DFT results

Calculations on the (11-20) surface of wurtzite GaP (7.6 Å thick film) with DFT (LDA) yield an ionization potential (IP) of 5.70 eV. When GaP (F-43m) is measured, the ionisation energy is 5.86 eV.

Calculations on a thin film exposing the (100) face of Mg2Ge3O8 (about 10 Å thick, orientation given in the ordered crystal's axes, with zinc in place of the outermost magnesium) with DFT (LDA) yield an ionization potential (IP) of 7.24 eV.

With DFT-PBE, we obtain for the (001) surface of bronze-phase TiO2 (12.5 Å thick film) an ionization potential (IP) of 7.04 eV. In experiments on TiO2 (P42/mnm), the ionisation energy is 7.36 eV (single crystal, (001) face, photoelectron spectroscopy).

With DFT (LDA), we obtain for the (11-20) surface of TaSiC2 (R3m) (6.4 Å thick film) an ionization potential (IP) of 4.36 eV.

With DFT-PBE, we obtain for the (10-10) surface of wurtzite GaN (P63mc) (11.2 Å thick film) an ionization potential (IP) of 5.68 eV. Experiment gives GaN (P63mc) an ionisation energy of 7.5 eV (p-type; sum of electron affinity and band gap).

With DFT-PBEsol, we obtain for a sheet of Pt3Se5S (remark: doubtful) an ionization potential (IP) of 5.93 eV.

Calculations on the (100) surface of Hg2MgTe3 (I-4m2) (6.9 Å thick film) with PBE+D3 yield an ionization potential (IP) of 5.08 eV.

With DFT (LDA), we obtain for an atomically thin sheet of CdI2-type MnI2 (1L nanosheet) (remark: not the ground state) an ionization potential (IP) of 5.50 eV.

With RPBE, we obtain for the (100) surface of ScYO3 (C2/m) (11.6 Å film) an ionization potential (IP) of 5.76 eV.

Calculations on the (111) surface of C (Fd-3m) (H-terminated 6.2 Å slab) with PBEsol+D3 yield an ionization potential (IP) of 3.72 eV.

With optB86b-vdW+U, we obtain for a thin film exposing the (001) face of ordered Hf0.5Ti0.5O2 (film thickness ~7 Å, plane indexed on the ordered lattice) an ionization potential (IP) of 7.36 eV.

With DFT-PBEsol, we obtain for the (010) surface of AgCuS (Pnma) (4.0 Å film) an ionization potential (IP) of 5.37 eV.

Calculations on the (11-20) surface of LuLaO3 (P3m1) (7.5 Å thick film) with HSE06@PBE yield an ionization potential (IP) of 5.48 eV.

With DFT-PBEsol, we obtain for the (001) surface of Ca3In2As4 (Pnnm) (8.7 Å film) an ionization potential (IP) of 4.08 eV.

With DFT-PBE, we obtain for an atomically thin sheet of CdSbSe3 an ionization potential (IP) of 5.67 eV.

Calculations on an atomically thin sheet of ordered W0.5Mo0.5Se2 (Pmma) (1L nanosheet) with DFT (r2SCAN) yield an ionization potential (IP) of 5.38 eV.

Calculations on the (0001) surface of A-type Gd2O3 (5.8 Å thick film) with HSE06+D3(BJ) yield an ionization potential (IP) of 6.92 eV.

Calculations on a sheet of α-SnO (P4/nmm) (4 layers) with PBE+D3 yield an ionization potential (IP) of 4.21 eV. As measured, SnO (P4/nmm) has an ionisation energy of 4.65 eV (film, p-type, measured in air, photoelectron spectroscopy in air).

Calculations on an atomically thin sheet of GaS (P63mc) (thickness of 3 layers) with DFT (LDA) yield an ionization potential (IP) of 5.76 eV. When GaS (P63/mmc) is measured, the ionisation energy is 6.5 eV (ultraviolet photoemission in ultrahigh vacuum).

With PBE0@PBE, we obtain for an atomically thin sheet of Al3Se2S an ionization potential (IP) of 6.82 eV.

Calculations on the (001) surface of TiMgO3 (C2/m) (6.4 Å thick film) with DFT (r2SCAN) yield an ionization potential (IP) of 7.10 eV.

Calculations on the (11-20) surface of 15R-ZnS (R3m) (5.7 Å thick film) with PBE+D3 yield an ionization potential (IP) of 5.99 eV. As measured, ZnS (phase not stated) has an ionisation energy of 7.5 eV.

Calculations on the (110) surface of PtBa2H6 (Cmce) (8.2 Å thick film) with AM05 yield an ionization potential (IP) of 3.49 eV.

With r2SCAN+D3(BJ), we obtain for the (11-20) surface of CuNaCl2 (P3m1) (4.1 Å thick film) an ionization potential (IP) of 4.45 eV.